Calculated properties

SCAN predicts that In<sub>2</sub>Cd (space group I4/mmm, tetragonal) (remark: doubtful) has a Fermi velocity averaged over the Fermi surface of 13.38 10⁵ m/s.
DFT (PBE) predicts that Ba2TiSnO6 (space group Pmm2) (+1.2% biaxial strain in the (100) plane) (remark: doubtful) has a harmonic mean of the directional hole effective masses of 1.152 m₀.
DFT (r2SCAN) predicts that MgEu (space group Pm-3m, cubic) has a total magnetic moment per atom of 3.6 μB/atom.
hybrid DFT (HSE06) gives TiBr<sub>4</sub> (space group C2/c, monoclinic) a calculated energy band gap of 2.7 eV.
DFT (PBE) gives Ge<sub>5</sub>Si<sub>3</sub> (space group Cm, monoclinic) ((001)-plane biaxial strain: -4.5%) an average volume per atom of 21 Å^3/atom.
SevenNet-l3i5 (machine-learned potential) gives Ge<sub>5</sub>Si (space group P2/m, monoclinic) an average volume per atom of 23 Å^3/atom.
r2SCAN+rVV10 predicts that Ge<sub>2</sub>V<sub>2</sub>Te<sub>5</sub> (space group P-3m1, trigonal) (P-3m1 chemical order, 43% hetero-pairs) has a total magnetic moment per atom of 0.5 μB/atom.
DFT (PBEsol) gives ScGaAlN<sub>3</sub> (space group I4mm, tetragonal) (lattice parameters set to ScInAlN<sub>3</sub> values) an average nearest-neighbor distance ⟨d<sub>NN</sub>⟩ of 2.080 Å and a mean distance between the gallium site and the 6 closest atoms of 2.223 Å.
DFT (PBEsol) gives phase V Na<sub>2</sub>SO<sub>4</sub> (remark: doubtful: it includes the strain energy of another functional's geometry) a formation enthalpy of -1.9 eV per atom. When it is measured, the formation enthalpy is -1387.1 kJ/mol (orthorhombic, 298 K).
DFT (PBEsol) predicts that ZnTi (space group Pm-3m, cubic) (lattice parameters set to ZnLi values) has a c<sub>12</sub> of 156.1 GPa and a c<sub>44</sub> of 129.8 GPa.
DFT-LDA predicts that Li<sub>2</sub>ScTa (space group Pmm2, orthorhombic) (uniaxial [100] strain of +1.5%, laterally clamped) has a Fermi velocity averaged over the Fermi surface of 3.254 10⁵ m/s, an E(ε) − E(0) of 1.491 meV/atom and an axial stress under uniaxial loading (tensile positive) of 1.955 GPa.
WC predicts that InAlN<sub>2</sub> (space group P3m1, trigonal) (ε_[0001] = +0.75%, uniaxial) has a calculated energy band gap of 0.9 eV. As measured, Al0.5In0.5N (alloy, wurtzite, P63mc) has an optical gap of 2.56 eV (film, sputtered on sapphire, degenerate n-type 10^20-10^21 cm-3, Burstein-Moss shifted).
DFT (PBE) predicts that Fe<sub>5</sub>B<sub>2</sub>Si (space group I4/mcm, tetragonal) (ε_[001] = +0.75%, uniaxial) has a total magnetic moment per atom of 1.1 μB/atom. Experimentally, Fe5B2Si (I4/mcm) has a net moment of 1.13 μB/atom (at 5 K, from the magnetisation in 5 T, on a polycrystal).
SevenNet-l3i5 (machine-learned potential) predicts that HgZnSe2 (space group P3m1) (-2% uniaxial strain along [0001]) has an E(ε) − E(0) of 2.355 meV/atom and an axial stress under uniaxial loading (tensile positive) of -1.368 GPa.
DFT (PBE) gives MgSnO<sub>3</sub> (space group R32, rhombohedral) (remark: without LO-TO splitting) a highest-frequency Γ mode without LO–TO splitting of 601 cm-1.
vdW-DF2 predicts that NiMn (space group R-3m, rhombohedral) (remark: doubtful: it relaxed to a cell whose proportions differ from the given one's by over 8%) has an average volume per atom of 13 Å^3/atom. Experimentally, NiMn (P4/mmm) has a volume of 11.89 Å³/atom (diffraction).
DFT (PBE) predicts that Pd3Ag3Sn2 (space group Pmm2) (+3% biaxial strain in the (001) plane) has an average volume per atom of 18 Å^3/atom.
PET-OMAD-S+D3(BJ) (machine-learned potential) predicts that InGaSSe (space group P-6m2, hexagonal) ((0001)-plane biaxial strain: -1.5%) has a min. optical phonon freq. at Γ (imag. as negative) of 24.07 cm-1.
DFT (PBE) predicts that Cd5S3Te2 (space group I-4m2) has an average volume per atom of 30 Å^3/atom.
DFT (PBE) gives bcc Mo an electronic density of states near the Fermi level (within about 0.2 eV) of 0.635 states/eV per atom and a Fermi velocity averaged over the Fermi surface of 7.661 10⁵ m/s.
DFT (PBEsol) gives Ge<sub>5</sub>C<sub>3</sub> (space group Pmm2, orthorhombic) an average volume per atom of 14 Å^3/atom.
DFT (PBEsol) predicts that kesterite Ag<sub>2</sub>ZnSnTe<sub>4</sub> has a cell length a of 6.339 Å, a unit cell dimension c of 12.41 Å, a mass density of 6.062 g/cc and an average nearest-neighbor distance ⟨d<sub>NN</sub>⟩ of 2.680 Å.
DFT (r2SCAN) predicts that LaAlO<sub>3</sub> (space group P3m1, trigonal) has a formation enthalpy of -3.0 eV per atom. In experiments on La2Al2O6 (R-3c), the formation enthalpy is -3588 kJ/mol (298 K).
DFT (PBEsol) gives cubic perovskite cesium cadmium fluoride (space group No. 221) a cell length a of 4.471 Å, a mass density of 5.617 g/cc, an average nearest-neighbor distance ⟨d<sub>NN</sub>⟩ of 2.421 Å, a shortest Cs–neighbor distance in the first coordination shell of 3.162 Å and a d<sub>max</sub> from Cs to its first coordination shell of 3.162 Å. As measured, it has a = 4.467 Å (cubic perovskite, 300 K, synchrotron powder x-ray diffraction) and a density of 5.639 g/cm³ (perovskite (cubic), 298 K, X-ray).
DFT (PBE) predicts that A-type La<sub>2</sub>O<sub>3</sub> has a calculated energy band gap of 3.9 eV. Experiment gives it a band gap of 6.0 eV (approximate).
PET-OMat-S (machine-learned potential) predicts that FeCoSi (space group P-3m1, trigonal) ((0001)-plane biaxial strain: +1.2%) has an E(ε) − E(0) of 4.043 meV/atom and a half-trace of the in-plane stress tensor (compression negative) of 4.851 GPa.
PET-OMAD-S+D3(BJ) (machine-learned potential) predicts that NaSbF<sub>6</sub> (space group Fm-3m, cubic) (ε_[110] = +1.6%, uniaxial) has an average volume per atom of 18 Å^3/atom. When unstrained NaSbF6 (Fm-3m) is measured, the volume is 17.13 Å³/atom (diffraction).
DFT-LDA gives Cd<sub>3</sub>Zn<sub>2</sub>S<sub>3</sub>Se<sub>2</sub> (space group R3m, rhombohedral) (ε_[1-100] = -1.5%, uniaxial) a m<sub>e</sub>* of 0.10 m₀.
WC gives BiSbS<sub>3</sub> (space group C2, monoclinic) an average volume per atom of 24 Å^3/atom.
DFT (PBEsol) predicts that WGeSn (space group C2/m, monoclinic) has a calculated energy band gap of 0.0 eV.
PET-MAD-S 1.6 (machine-learned potential) gives SnSi<sub>3</sub>C<sub>2</sub>Ge<sub>2</sub> (space group P3m1, trigonal) ((0001)-plane biaxial strain: +1%) an average volume per atom of 17 Å^3/atom.
DFT (PBE) predicts that FeCoB<sub>2</sub> (space group P2<sub>1</sub>/m, monoclinic) ((001)-plane biaxial strain: +1.6%) has an average volume per atom of 8 Å^3/atom.